{"formula": "B₄N₃P", "sg": "Cm, No. 8", "xc": "DFT (PBEsol)", "volume [Å³/atom]": 7}
{"formula": "HfVCS", "sg": "P-6m2", "xc": "PET-MAD-S 1.6 (machine-learned potential)", "shear modulus (Hill average) [GPa]": 108.6, "Young's modulus (Hill average) [GPa]": 270.1, "elastic constant C11 [GPa]": 294.2, "elastic constant C12 [GPa]": 100.3, "elastic constant C13 [GPa]": 118.5, "elastic constant C33 [GPa]": 321.0}
{"formula": "lead iron iodide PbFe₂I₆", "sg": "C2/m, No. 12", "xc": "r²SCAN+rVV10", "mean distance from the Fe site to its 6 nearest neighbours [Å]": 2.856}
{"formula": "Mg₂SeCl₂", "sg": "P3̄m1, No. 164", "xc": "r²SCAN+D3(BJ)", "energy of formation [eV/atom]": -1.9}
{"formula": "ordered BeZnS₀.₅Te₁.₅", "sg": "P4̄m2, No. 115", "xc": "DFT (PBEsol)", "volume [Å³/atom]": 23}
{"formula": "GaTlSSe", "sg": "P6₃mc, No. 186", "case": "(0001) plane strained biaxially by +1.2%", "xc": "r²SCAN+D3(BJ)", "energy relative to the unstrained cell [meV/atom]": 2.100, "mean in-plane stress, positive in tension [GPa]": 1.056}
{"formula": "germanium(IV) sulfide", "sg": "I4/mcm, No. 140", "xc": "r2SCAN meta-GGA", "energy of formation [eV/atom]": 0.0, "experiment": "GeS2 (P21/c): formation enthalpy = -125 kJ/mol (at 298 K, by fluorine bomb calorimetry)"}
{"formula": "BiLaO₂I₂", "sg": "P4mm, No. 99", "xc": "SevenNet-l3i5+D3(BJ) (machine-learned potential)", "volume [Å³/atom]": 26}
{"formula": "Ga₇P₆As", "sg": "R3m, No. 160", "xc": "PET-MAD-S 1.6 (machine-learned potential)", "energy of formation [eV/atom]": -0.5}
{"formula": "β-tungsten monoboride", "sg": "Cmcm, No. 63", "xc": "DFT-LDA", "volume [Å³/atom]": 10, "experiment": "WB (I41/amd): volume = 10.27 Å³/atom (diffraction)"}
{"formula": "tungsten niobium silicide WNbSi₄", "sg": "P4/nmm, No. 129", "xc": "DFT (PBEsol)", "remark": "without LO-TO splitting", "top optical phonon [cm-1]": 426}
{"formula": "InAlB2N4", "sg": "Pm", "xc": "mTASK", "hole mass (harmonic mean over directions) [m_e]": 0.669}
{"formula": "SnO2", "sg": "C2/m", "xc": "DFT (PBEsol)", "energy of formation [eV/atom]": -1.7, "experiment": "SnO2 (P42/mnm): formation enthalpy = -579 kJ/mol (298 K)"}
{"formula": "HfTaNb", "sg": "Imma", "xc": "PET-MAD-S 1.6 (machine-learned potential)", "lowest optical phonon at the zone centre (negative if imaginary) [cm⁻¹]": 91.19}
{"formula": "ordered AlP₀.₂₅As₀.₇₅", "sg": "Pmm2, No. 25", "case": "-3% [001] uniaxial strain", "xc": "r2SCAN meta-GGA", "energy relative to the unstrained cell [meV/atom]": 5.091, "uniaxial stress, positive in tension [GPa]": -2.348}
{"formula": "Al2Cl2I3Br", "sg": "P1", "xc": "r²SCAN+D3(BJ)", "mean electron mass [m_e]": 0.91}